rhombohedral Na2Au3TlAs2 [R-3m, rhombohedral] | DFT (r2SCAN) | DOS at E_F with SOC 0.03 per eV per atom
Lu2OsPd [P4/mmm] | DFT (r2SCAN) | reflectance (λ = 450 nm) 47 % | reflectance (λ = 550 nm) 52 % | reflectance (λ = 633 nm) 52 % | reflectance (λ = 650 nm) 53 %
orthorhombic C3H5N3O8 [Cmc21, orthorhombic] | r2SCAN+rVV10 | volume 9.7 Å³/atom [measured: volume 10.48 Å³/atom (293 K, diffraction)]
Rb3Nd2PmS6 [C2/m] | r2SCAN+rVV10 | electron m* (∥ a) 0.50 m_0 | m_e*[010] 0.50 m_0 | effective mass of electrons along the ab-plane normal 0.70 m_0
orthorhombic YSc2Au [Immm, orthorhombic] | DFT (r2SCAN) | average Au Bader charge -2.52 e
orthorhombic LiCuPtO4 [Imma, orthorhombic] | r2SCAN+U | calculated SOC-corrected band gap 0.00 eV
orthorhombic CsLiNp2Se4 [Cmcm, orthorhombic] | r2SCAN+rVV10 | Np-site μ_spin magnitude (incl. SOC) 3.56 Bohr magnetons
trigonal Sr3Al3Ge2SbO14 [P321, trigonal] | hybrid DFT (HSE06) | calculated minimum direct band gap 5.55 eV | calculated SOC-corrected band gap 5.46 eV | calculated minimum direct band gap with spin-orbit coupling 5.55 eV